First-principles data

Formula & Space group & Theory & Result & measured \\
\hline
Y2GeS & #166 & PET-OMat-S (machine-learned potential) & G_VRH 38.35 GPa; Young's modulus E in the Hill approximation 97.24 GPa; elastic tensor component C11 110.7 GPa; elastic tensor component C12 48.84 GPa; elastic tensor component C13 47.88 GPa; elastic tensor component C33 117.5 GPa & - \\
AgHg2InSe4 & I-42m & PET-MAD-S 1.6 (machine-learned potential) & G_VRH 10.58 GPa; Young's modulus E in the Hill approximation 29.52 GPa; elastic tensor component C11 54.48 GPa; elastic tensor component C12 44.81 GPa; elastic tensor component C13 42.97 GPa; elastic tensor component C33 54.36 GPa & - \\
ScGaWO6 & #163 & MACE-MPA-0+D3(BJ) (machine-learned potential) & G_VRH 82.18 GPa; Young's modulus E in the Hill approximation 214.2 GPa; elastic tensor component C11 326.8 GPa; elastic tensor component C12 148.4 GPa; elastic tensor component C13 113.7 GPa; elastic tensor component C33 248.9 GPa & - \\
rock-salt scandium phosphide & #225 & PET-OMAD-S (machine-learned potential) & G_VRH 58.77 GPa; Young's modulus E in the Hill approximation 147.6 GPa; elastic tensor component C11 240.7 GPa; elastic tensor component C12 30.81 GPa; elastic tensor component C44 39.03 GPa; Γ-point frequency of the computational cell's topmost phonon branch 330.4 cm^-1 & - \\
ordered Ag2Si0.5Ge0.5S3 & #8 & PET-OMat-S (machine-learned potential) & G_VRH 15.46 GPa; Young's modulus E in the Hill approximation 42.18 GPa; ν (Hill average) 0.364; speed of sound (longitudinal, polycrystalline) 4.014 km/s; isotropic aggregate V_S 1.855 km/s; Debye temperature from elastic wave velocities 220.9 K & - \\
HfTaAsP & #187 & MACE-MPA-0 (machine-learned potential) & G_VRH 77.79 GPa; Young's modulus E in the Hill approximation 197.4 GPa; elastic tensor component C11 197.8 GPa; elastic tensor component C12 82.38 GPa; elastic tensor component C13 124.7 GPa; elastic tensor component C33 260.2 GPa & - \\
YScIn2N4 & R-3m & PET-OMat-S+D3(BJ) (machine-learned potential) & G_VRH 91.92 GPa; Young's modulus E in the Hill approximation 234.2 GPa; elastic tensor component C11 329.3 GPa; elastic tensor component C12 107.8 GPa; elastic tensor component C13 93.44 GPa; elastic tensor component C33 306.3 GPa & - \\
Ta4BN & #119 & SevenNet-l3i5 (machine-learned potential) & G_VRH 74.68 GPa; Young's modulus E in the Hill approximation 201.6 GPa; elastic tensor component C11 386.3 GPa; elastic tensor component C12 144.2 GPa; elastic tensor component C13 154.6 GPa; elastic tensor component C33 334.2 GPa & - \\
PtAlSi & #216 & PET-MAD-S 1.6 (machine-learned potential) & G_VRH 45.47 GPa; Young's modulus E in the Hill approximation 124.2 GPa; elastic tensor component C11 192.8 GPa; elastic tensor component C12 134.2 GPa; elastic tensor component C44 61.03 GPa; ν (Hill average) 0.365 & - \\
Hf2Cl4IBr3 & P1 & rVV10 & G_VRH 6.03 GPa; Young's modulus E in the Hill approximation 15.91 GPa; Γ-point frequency of the computational cell's topmost phonon branch 289.4 cm^-1; E_mix (ref. HfCl2Br2 and HfCl2I2, both P2/c) 2.298 meV/atom; ν (Hill average) 0.318 & - \\
ordered Zn0.5Cd0.5Se0.5Te0.25S0.25 & #1 & PET-OMat-S+D3(BJ) (machine-learned potential) & G_VRH 19.64 GPa; Young's modulus E in the Hill approximation 52.57 GPa; ν (Hill average) 0.338; speed of sound (longitudinal, polycrystalline) 3.863 km/s; isotropic aggregate V_S 1.910 km/s; Debye temperature from elastic wave velocities 215.6 K & - \\
Al3ScO6 & #148 & MACE-MPA-0 (machine-learned potential) & G_VRH 75.78 GPa; Young's modulus E in the Hill approximation 200.4 GPa; elastic tensor component C11 289.3 GPa; elastic tensor component C12 139.1 GPa; elastic tensor component C13 142.3 GPa; elastic tensor component C33 267.1 GPa & - \\
ordered Hf0.5Ti0.5Rh3 & #123 & PET-OMat-S (machine-learned potential) & G_VRH 114.2 GPa; Young's modulus E in the Hill approximation 292.0 GPa; elastic tensor component C11 393.4 GPa; elastic tensor component C12 95.70 GPa; elastic tensor component C13 169.1 GPa; elastic tensor component C33 320.6 GPa & - \\
NbTiCN & P2/m & PET-OMat-S (machine-learned potential) & G_VRH 153.7 GPa; Young's modulus E in the Hill approximation 387.8 GPa; ν (Hill average) 0.262; speed of sound (longitudinal, polycrystalline) 8.524 km/s; isotropic aggregate V_S 4.843 km/s; Debye temperature from elastic wave velocities 730.5 K & NbTiCN (alloy, Fm-3m): Young's modulus = 460 GPa (sound velocity), Poisson's ratio = 0.22 (sound velocity) \\
monoclinic aluminum niobate & - & DFT-PBEsol & G_VRH 78.29 GPa; Young's modulus E in the Hill approximation 206.1 GPa; ν (Hill average) 0.316; speed of sound (longitudinal, polycrystalline) 8.196 km/s; isotropic aggregate V_S 4.251 km/s & - \\
ordered Ti2CSi0.5Sn0.5 & #187 & PET-OMAD-S (machine-learned potential) & G_VRH 99.35 GPa; Young's modulus E in the Hill approximation 243.6 GPa; elastic tensor component C11 266.7 GPa; elastic tensor component C12 88.18 GPa; elastic tensor component C13 87.28 GPa; elastic tensor component C33 273.1 GPa & - \\
HfTi2Ag2NiAl3 & Amm2 & MACE-MPA-0 (machine-learned potential) & G_VRH 47.51 GPa; Young's modulus E in the Hill approximation 125.0 GPa; ν (Hill average) 0.315; speed of sound (longitudinal, polycrystalline) 4.987 km/s; isotropic aggregate V_S 2.591 km/s; Debye temperature from elastic wave velocities 339.7 K & - \\
KCuF2 & R-3m & SevenNet-l3i5 (machine-learned potential) & G_VRH 3.78 GPa; Young's modulus E in the Hill approximation 10.74 GPa; elastic tensor component C11 22.15 GPa; elastic tensor component C12 15.74 GPa; elastic tensor component C13 23.06 GPa; elastic tensor component C33 64.28 GPa & - \\
Cs2AcLaSe3S & Pm & DFT-PBEsol & G_VRH 18.52 GPa; Young's modulus E in the Hill approximation 47.05 GPa; Γ-point frequency of the computational cell's topmost phonon branch 197.2 cm^-1; E_mix (ref. Cs2AcLaS4 and Cs2AcLaSe4, both P2/m) 5.086 meV/atom; ν (Hill average) 0.270; speed of sound (longitudinal, polycrystalline) 3.332 km/s & - \\
AuPO4 (gold(III) phosphate) & #82 & MACE-MPA-0 (machine-learned potential) & G_VRH 37.67 GPa; Young's modulus E in the Hill approximation 90.51 GPa; elastic tensor component C11 177.4 GPa; elastic tensor component C12 -35.97 GPa; elastic tensor component C13 33.51 GPa; elastic tensor component C33 58.01 GPa & - \\
ZrPd5 & Cmmm & MACE-MPA-0 (machine-learned potential) & G_VRH 64.11 GPa; Young's modulus E in the Hill approximation 169.5 GPa; ν (Hill average) 0.322; speed of sound (longitudinal, polycrystalline) 4.792 km/s; isotropic aggregate V_S 2.457 km/s; Debye temperature from elastic wave velocities 323.5 K & - \\
Sr3WO6 & C2/m & PET-OMat-S (machine-learned potential) & G_VRH 37.14 GPa; Young's modulus E in the Hill approximation 99.47 GPa; Γ-point frequency of the computational cell's topmost phonon branch 765.9 cm^-1; ν (Hill average) 0.339; speed of sound (longitudinal, polycrystalline) 5.112 km/s; isotropic aggregate V_S 2.522 km/s & - \\
CaAgIn5 & #123 & PET-OMat-S (machine-learned potential) & G_VRH 14.97 GPa; Young's modulus E in the Hill approximation 39.59 GPa; elastic tensor component C11 60.70 GPa; elastic tensor component C12 20.18 GPa; elastic tensor component C13 28.82 GPa; elastic tensor component C33 57.17 GPa & - \\
Al3AsSb2 & #44 & PET-OMat-S (machine-learned potential) & G_VRH 31.27 GPa; Young's modulus E in the Hill approximation 78.53 GPa; ν (Hill average) 0.256; theoretical Vickers hardness (H_v, empirical model) 4.722 GPa; speed of sound (longitudinal, polycrystalline) 4.897 km/s; isotropic aggregate V_S 2.806 km/s & - \\
ScNbO4 (scandium niobate) & #15 & SevenNet-0 (machine-learned potential) & G_VRH 51.85 GPa; Young's modulus E in the Hill approximation 138.2 GPa; Γ-point frequency of the computational cell's topmost phonon branch 771.0 cm^-1; ν (Hill average) 0.332; speed of sound (longitudinal, polycrystalline) 6.503 km/s; isotropic aggregate V_S 3.260 km/s & - \\
GdMoN3 & #63 & DFT-r2SCAN & G_VRH 71.79 GPa; Young's modulus E in the Hill approximation 185.6 GPa; maximum local spin moment 6.934 μB; ν (Hill average) 0.292; speed of sound (longitudinal, polycrystalline) 5.886 km/s; isotropic aggregate V_S 3.188 km/s & - \\
CaB2GeO6 & #148 & DFT-PBEsol & G_VRH 70.82 GPa; Young's modulus E in the Hill approximation 181.2 GPa; elastic tensor component C11 321.1 GPa; elastic tensor component C12 95.23 GPa; elastic tensor component C13 79.25 GPa & - \\
ordered Sr0.75Ca0.25O & #65 & DFT-PBEsol & G_VRH 62.57 GPa; Young's modulus E in the Hill approximation 154.8 GPa; ν (Hill average) 0.237; speed of sound (longitudinal, polycrystalline) 6.172 km/s; isotropic aggregate V_S 3.625 km/s; Debye temperature from elastic wave velocities 474.8 K & - \\
ordered MgS0.25Te0.5Se0.25 & #6 & LDA+SOC & G_VRH 14.36 GPa; Young's modulus E in the Hill approximation 38.94 GPa; Γ-point frequency of the computational cell's topmost phonon branch 334.4 cm^-1; E_mix (ref. Mg4STe3 and Mg4SSe3, both Amm2) 15.66 meV/atom; ν (Hill average) 0.356; speed of sound (longitudinal, polycrystalline) 4.293 km/s & - \\
Ba3SrAsBiO & Imm2 & SevenNet-l3i5 (machine-learned potential) & G_VRH 10.61 GPa; Young's modulus E in the Hill approximation 27.77 GPa; Γ-point frequency of the computational cell's topmost phonon branch 245.4 cm^-1; E_mix (ref. Sr4AsBiO and Ba4AsBiO, both I4mm) -7.470 meV/atom; ν (Hill average) 0.309; speed of sound (longitudinal, polycrystalline) 2.671 km/s & - \\
Na2HgGeSe4 & #121 & PET-OMAD-S (machine-learned potential) & G_VRH 11.03 GPa; Young's modulus E in the Hill approximation 29.30 GPa; elastic tensor component C11 37.74 GPa; elastic tensor component C12 25.98 GPa; elastic tensor component C13 13.76 GPa; elastic tensor component C33 78.80 GPa & - \\
SrAuSn2Si & I4mm & PET-OMat-S (machine-learned potential) & G_VRH 15.44 GPa; Young's modulus E in the Hill approximation 42.50 GPa; elastic tensor component C11 71.41 GPa; elastic tensor component C12 63.14 GPa; elastic tensor component C13 39.00 GPa; elastic tensor component C33 89.27 GPa & - \\